Simulation summary

Cs2NaLiZn2Se4 [C222]; PET-OMat-S (machine-learned potential); average volume per atom: 28.3 Å^3/atom
C15 Co₂Ta [Fd3̄m]; DFT (LDA); average volume per atom: 11.9 Å^3/atom [expt.: volume 12.59 Å³/atom (diffraction)]
Na2NiZnO4 [P2/m], +1.2% uniaxial strain along [100]; r²SCAN+rVV10; average volume per atom: 10.0 Å^3/atom
CoNi₃Mn₂ intermetallic [P2/m], using the CoNi₃Al₂ cell parameters; hybrid DFT (HSE06); magnetic moment per atom: 2.17 μB per atom
Ga₂Au₂S₃Se [C2]; DFT (LDA); theoretical bandgap energy: 0.71 eV
Cd2SiTe4 [I-42m]; DFT (LDA); ΔHf: -0.20 eV per atom
NbGe (niobium germanide) [P6₃/mmc]; HISS+SOC; theoretical bandgap energy: 0.00 eV
NaGaS₂ (sodium gallium sulfide) [P3̄m1]; WC; conduction-band effective mass: 0.44 m_e